Calculated properties

Calculations on RhOCl (space group No. 59) with r2SCAN+D4, averaged at 300 K yield a mean hole mass of 0.39 mₑ. Experiment gives Li3NbO4 (I-43m) a volume of 9.30 Å³/atom (295 K, diffraction). Calculations on Li<sub>3</sub>NbO<sub>4</sub> (space group No. 217) with PBE0 yield a volume of 9 Å³/atom. Calculations on AgZn<sub>2</sub> (space group No. 227) with PBEsol, at 300 K with vibrations yield a volume at 300 K with vibrations by PBEsol of 14.99 Å³ per atom. Calculations on WGeSi (space group No. 129) with r2SCAN yield a volume of 15 Å³/atom. As measured, Bi2Se3 (R-3m) has a static permittivity of 113 (in the basal plane). With r2SCAN+rVV10, we obtain for rhombohedral Bi<sub>2</sub>Se<sub>3</sub> a static dielectric constant of 58. With r2SCAN, we obtain for YThP<sub>2</sub> (space group No. 141) a resistivity at 300 K of a square wire 8 nm wide in r2SCAN of 26.7 μΩ cm. With r2SCAN, we obtain for ZrSn<sub>2</sub>S<sub>6</sub> (space group No. 11) a volume of 24 Å³/atom. Calculations on MgAlGe (space group Pnma) with r2SCAN yield a volume of 18 Å³/atom. With isotropic Eliashberg theory in r2SCAN, we obtain for CaTc<sub>2</sub>Si<sub>2</sub> (space group No. 139) a superconducting temperature by isotropic Eliashberg theory in r2SCAN of 7.8 K. Calculations on IrReAs<sub>2</sub>Te<sub>2</sub> (space group No. 4) with r2SCAN+rVV10 yield a volume of 20 Å³/atom. Calculations on ZnTe (space group F-43m) with r2SCAN+rVV10 yield a mass of the electrons' large polaron of 0.118 mₑ, a Fröhlich coupling α of the electrons of 0.24, a binding of the electrons' large polaron of 6.1 meV, a Fröhlich coupling α of the holes of 0.49, a binding of the holes' large polaron of 12.8 meV and a mean energy of the longitudinal polar phonons of 26 meV. Measurements on LiCl (Fm-3m) find a cohesive energy of 689.66 kJ/mol (298 K). Measurements on LiCl (cubic, Fm-3m) find a density of 2.07 g/cm³ (298 K). Calculations on LiCl (space group No. 186) with r2SCAN yield a density of 1.72 g/cm³, an energy above competing phases of -2016 meV/atom and a cohesive energy of 3.51 eV/atom.